Q: What does DFT (PBEsol) give for monoclinic MgCu<sub>2</sub>SiSSe<sub>3</sub> [Cm]?
A: The bulk modulus is 72 GPa.

Q: What does PBEsol+SOC give for orthorhombic K<sub>2</sub>VI<sub>3</sub>F [Immm]?
A: The largest spin moment on one atom is 2.629 μB and the largest orbital moment on one atom, in size is 0.032 μB.

Task: estimate the DFT-LDA result for GaAl3AsSb3 [P3m1].
Answer: volume 26.8 Å³/atom

Q: What does r2SCAN meta-GGA give for A15 Mo<sub>3</sub>Ir (ε_[111] = -1%, uniaxial)?
A: The lowest optical phonon at the zone centre (negative if imaginary) is 85.55 cm⁻¹.

Q: What does HSE06 hybrid DFT give for Cd7S2Se2Te3 [R3m]?
A: The mean electron mass is 0.12 m_e.

Q: What does MS-PBEl give for monoclinic Nb<sub>2</sub>TaMo<sub>3</sub> [P2/m]?
A: The density of states within about 0.2 eV of the Fermi level is 0.648 states/eV per atom.

Task: estimate the r2SCAN meta-GGA result for Pd2Sn3 [P-3m1] (remark: without LO-TO splitting).
Answer: top optical phonon 146 cm-1

Task: estimate the rSCAN result for monoclinic Si [P2<sub>1</sub>/m] (at 6 GPa).
Answer: theoretical smallest direct gap 0.329 eV
Measurements on Si (Fd-3m) at ambient pressure find a smallest direct gap of 3.48 eV.

Q: What does HSE06 hybrid DFT give for Cs2Ni3Se4 [Fmmm]?
A: The theoretical band gap is 1.95 eV.

Q: What does r2SCAN meta-GGA give for trigonal Li<sub>2</sub>SrS<sub>2</sub> [P-3m1]?
A: The mean lattice thermal conductivity at 300 K is 5.728 W/(m K), the lattice thermal conductivity across the c axis at 300 K is 5.724 W/(m K), the lattice thermal conductivity along the c axis at 300 K is 5.735 W/(m K) and the mean lattice thermal conductivity at 300 K with a single isotope of each element is 5.785 W/(m K).

Q: What does SevenNet-0 (machine-learned potential) give for tetragonal SrMgPt<sub>2</sub>Al [I-4m2] (lattice fixed to that of CaMgPt<sub>2</sub>Al)?
A: The lowest optical phonon at the zone centre (negative if imaginary) is 81.51 cm⁻¹.

Q: What does r2SCAN meta-GGA give for orthorhombic Hf<sub>2</sub>ZrN [Cmmm]?
A: The volume is 17.6 Å³/atom.

Task: estimate the rev-vdW-DF2 result for 2H-WSe<sub>2</sub> [P6<sub>3</sub>/mmc] (ε_[11-20] = -1.5%, uniaxial).
Answer: lowest optical phonon at the zone centre (negative if imaginary) 22.84 cm⁻¹, mean lattice thermal conductivity at 300 K 35.83 W/(m K), lattice thermal conductivity across the c axis at 300 K 52.56 W/(m K), lattice thermal conductivity along the c axis at 300 K 2.365 W/(m K) and mean lattice thermal conductivity at 300 K with a single isotope of each element 38.58 W/(m K)
Experimentally, unstrained WSe2 (P63/mmc) has a thermal conductivity of 2.2 W/(m K) (along c, 295 K, time-domain thermoreflectance) and a thermal conductivity of 40 W/(m K) (in the basal plane, 295 K, time-domain thermoreflectance).

Q: What does r2SCAN meta-GGA give for tetragonal CaPtSiGe<sub>2</sub> [I4mm]?
A: The lattice constant a is 4.378 Å, the lattice constant c is 9.913 Å, the density is 7.140 g/cm³ and the mean distance to the nearest neighbour is 2.583 Å.

Q: What does TASK give for tetragonal BaWO<sub>4</sub> (I41/a symmetry prior to optimization)?
A: The theoretical band gap is 5.77 eV.

Q: What does HSE06 hybrid DFT give for orthorhombic HfNb<sub>2</sub>Ni<sub>6</sub>Ga<sub>3</sub> [Immm]?
A: The volume is 13.3 Å³/atom.

Task: estimate the LAK result for Mg3Pb3Se5Te [P3m1] (remark: doubtful: it includes the strain energy of another functional's geometry).
Answer: energy of formation -0.91 eV/atom

Task: estimate the PET-OMat-S (machine-learned potential) result for CaAl2O4 [P21/m] (-1.2% uniaxial strain along [100]).
Answer: volume 10.6 Å³/atom
Experimentally, unstrained CaAl2O4 (P21/c) has a volume of 12.73 Å³/atom (diffraction).

Task: estimate the r²SCAN+SOC result for triclinic W<sub>8</sub>NbMo [P-1] (remark: doubtful).
Answer: density of states within about 0.2 eV of the Fermi level 0.400 states/eV per atom

Q: What does HSE06 hybrid DFT give for monoclinic SrMoF<sub>6</sub> [C2/m] ((100) in-plane biaxial strain of +1.5%, no out-of-plane cell relaxation) (remark: doubtful)?
A: The theoretical band gap is 2.19 eV.

Task: estimate the GW (G0W0@HSE06) result for cubic ZnS (-1% isotropic strain within the (110) plane).
Answer: theoretical smallest direct gap 3.906 eV
In the lab, unstrained ZnS (cubic, F-43m) shows a band gap of 3.68 eV (298 K).

Task: estimate the DFT-LDA result for trigonal CsRb<sub>2</sub>Br<sub>3</sub> [P-3m1] (lattice fixed to that of CsRb<sub>2</sub>Cl<sub>3</sub>) (remark: without LO-TO splitting).
Answer: top optical phonon 140 cm-1

Task: estimate the PET-OMAD-S (machine-learned potential) result for cubic Mg<sub>6</sub>Bi<sub>2</sub>N [Fm-3m].
Answer: bulk modulus 51 GPa

Task: estimate the DFT-LDA result for orthorhombic Cu<sub>3</sub>Al [Pmm2].
Answer: density of states within about 0.2 eV of the Fermi level 0.276 states/eV per atom and mean Fermi velocity 9.319 10⁵ m/s